First-principles data

When rhombohedral CdZnSeTe (R3m) (uniaxial strain ε = +1.5% along [1-100]) is calculated with r2SCAN meta-GGA, the lowest optical phonon at the zone centre (negative if imaginary) is 39.95 cm⁻¹.
We ran SevenNet-l3i5 (machine-learned potential) on trigonal CaCdZnO3 (P3m1) ((0001)-plane biaxial strain: -1.5%) and found that its energy relative to the unstrained cell is 2.558 meV/atom and its mean in-plane stress, positive in tension is -1.768 GPa.
We ran DFT (PBE) on cubic TaNbW2 (F-43m) (6 GPa) and found that its density of states within about 0.2 eV of the Fermi level is 0.669 states/eV per atom and its mean Fermi velocity is 7.062 10⁵ m/s.
When orthorhombic SnPbGeSi (Pmm2) ((001)-plane biaxial strain: -1.5%) is calculated with DFT (PBEsol), the lattice constant a is 4.278 Å, the lattice constant b is 4.284 Å, the lattice constant c is 18.75 Å, the density is 6.184 g/cm³, the mean distance to the nearest neighbour is 2.636 Å and the shortest distance from Pb to its first shell of neighbours is 2.657 Å.
When GdScO3 (Pnma) (+3% biaxial strain in the (001) plane, other dimensions held) is calculated with DFT (PBE), the mean distance to the nearest neighbour is 2.175 Å, the shortest distance from Gd to its first shell of neighbours is 2.292 Å and the longest distance from Gd to its first shell of neighbours is 3.009 Å.
We ran DFT (PBE) on 6H-SiC (P63mc) (remark: doubtful: it includes the strain energy of another functional's geometry) and found that its energy relative to the R3m structure is -0.02 meV/atom.
We ran r²SCAN+D3(BJ) on TaIrTe4 (Pmn21) (+2% biaxial strain in the (001) plane, other dimensions held) and found that its energy relative to the unstrained cell is 7.709 meV/atom and its mean in-plane stress, positive in tension is 2.075 GPa.
When orthorhombic VWO5 (Pmn21) (in the SnWO5 lattice) is calculated with DFT (PBE), the magnetic moment is 0.13 μB/atom.
We ran DFT-LDA on orthorhombic ZrTiSi2 (Pmmn) and found that its density of states within about 0.2 eV of the Fermi level is 0.418 states/eV per atom.
We ran DFT (PBEsol) on SrFe2OS2 (Pmmn) and found that its volume is 18.1 Å³/atom.
When rhombohedral TlGaSeTe (R3m) is calculated with PET-OMAD-S+D3(BJ) (machine-learned potential), the bulk modulus is 37 GPa.
When rhombohedral Ru4SnSi3 (R3) is calculated with MACE-MPA-0 (machine-learned potential), the elastic constant C44 is 87.28 GPa, the Poisson's ratio (Hill average) is 0.263, the longitudinal speed of sound in a polycrystal is 5.720 km/s, the transverse speed of sound in a polycrystal is 3.245 km/s and the elastic Debye temperature is 441.4 K.
When orthorhombic TaWO4 (Cmmm) is calculated with DFT-LDA, the volume is 11.0 Å³/atom.
We ran PET-MAD-S 1.6+D3(BJ) (machine-learned potential) on trigonal InGa2As3 (P3m1) ((10-10)-plane biaxial strain: -0.8%) and found that its energy relative to the unstrained cell is 1.159 meV/atom and its mean in-plane stress, positive in tension is -0.985 GPa.
We ran HSE06@PBE on La3YO6 (P3m1) and found that its calculated band gap is 5.86 eV.
When monoclinic TiPtSi2 (Pm) is calculated with PET-OMAD-S (machine-learned potential), the bulk modulus is 153 GPa.
We ran GW (G0W0@PBE) on monoclinic Ga3InO6 (Cm) and found that its calculated smallest direct gap is 3.623 eV. Experimentally, In0.5Ga1.5O3 (alloy, monoclinic beta-Ga2O3 type (dominant), C2/m) has a band gap of 4.55 eV (film).
We ran GFN1-xTB (tight binding) on SnSi5 (P3m1) (+0.5% biaxial strain in the (0001) plane) and found that its lowest optical phonon at the zone centre (negative if imaginary) is 51.87 cm⁻¹.
When tetragonal zinc germanium diarsenide (P-4m2) is calculated with DFT-LDA, the energy relative to the I-42d structure is 21.79 meV/atom.
When hexagonal AgAu4In (P-6m2) is calculated with MACE-MPA-0 (machine-learned potential), the lowest optical phonon at the zone centre (negative if imaginary) is -34.07 cm⁻¹.
When orthorhombic Rb4HCl3 (Imma) is calculated with PET-OMat-S (machine-learned potential), the shear modulus (Hill average) is 7.71 GPa, the Young's modulus (Hill average) is 19.35 GPa, the highest zone-centre vibration of the computed cell is 537.3 cm⁻¹, the energy relative to the P4/mmm order is -1.675 meV/atom, the Poisson's ratio (Hill average) is 0.255 and the longitudinal speed of sound in a polycrystal is 2.999 km/s.
When cubic Sr2InVO6 (Fm-3m) (strained +2.25% in shear between [110] and [001]) is calculated with r2SCAN meta-GGA, the mean distance to the nearest neighbour is 2.077 Å, the shortest distance from V to its first shell of neighbours is 1.870 Å and the longest distance from V to its first shell of neighbours is 1.870 Å.
When tetragonal V2WCrN2 (P4mm) (in the Nb2WCrN2 lattice) is calculated with DFT (PBE) (remark: doubtful), the mean distance to the nearest neighbour is 2.074 Å and the mean distance from the V site to its 5 nearest neighbours is 2.176 Å.
When rhombohedral Li2NbOsS6 (R-3) (2 GPa) is calculated with DFT-LDA, the calculated band gap is 0.00 eV.